Lattice constant a: calculated and measured

Na2PtH4 (I4/mmm): calculated: PBEsol 5.189 Å; PBE 5.27 Å | lab: 5.27 Å (diffraction)
YMg2 (P63/mmc): calculated: LDA 5.93 Å | lab: 6.037 Å (MgZn2 type)
K2MoCl6 (Fm-3m): calculated: PBEsol 9.725 Å; LDA 9.446 Å | lab: 9.85 Å (diffraction)
NaCl-type ZrAs: calculated: PBEsol 5.406 Å; PBE 5.464 Å; r2SCAN 5.461 Å | lab: 5.434 Å (B1)
CeRhPb (P-62m): calculated: PBEsol 7.539 Å | lab: 7.671 Å
antiperovskite Mn4N (Pm-3m): calculated: r2SCAN 3.985 Å | lab: 3.865 Å (ε, cubic perovskite type)
SrNiSi3 (I4mm): calculated: r2SCAN 4.172 Å | lab: 4.193 Å (X-ray powder diffraction)
CuCr4FeS8 (F-43m): calculated: PBE 9.877 Å; PBEsol 9.697 Å | lab: 9.907 Å (diffraction); 9.901 Å (spinel, powder, ordered tetrahedral cations)
Cs2CrCl4 (I4/mmm): calculated: PBEsol 5.029 Å | lab: 5.215 Å (tetragonal)
K2SeBr6 (Fm-3m): calculated: PBEsol 10.35 Å; r2SCAN 10.49 Å; LDA 10.09 Å | lab: 10.38 Å (K2PtCl6 type (J1_1)); 10.36 Å (K2PtCl6 type)
TiCu4 (I4/m): calculated: r2SCAN 5.803 Å; PBEsol 5.776 Å | lab: 5.84 Å (α, D1a, MoNi4 type)
LaCuGa3 (I4mm): calculated: r2SCAN 4.284 Å; PBEsol 4.249 Å | lab: 4.284 Å (293 K, diffraction)
LiCrSe2 (P-3m1): calculated: PBEsol 3.65 Å; HSE06 3.682 Å | lab: 3.654 Å (300 K, neutron powder diffraction)
Ti2Co3Ge (P63/mmc): calculated: PBEsol 4.798 Å; r2SCAN 4.819 Å | lab: 4.867 Å (MgZn2 type, x-ray diffraction)
RbNiCl3 (P63/mmc): calculated: PBE 7.106 Å; r2SCAN 6.97 Å; PBEsol 6.875 Å | lab: 6.95 Å (298 K)
Fe2GeO4 (Fd-3m): calculated: LDA 8.26 Å; PBEsol 8.342 Å; PBE 8.453 Å | lab: 8.411 Å (spinel); 8.409 Å (spinel, natural brunogeierite)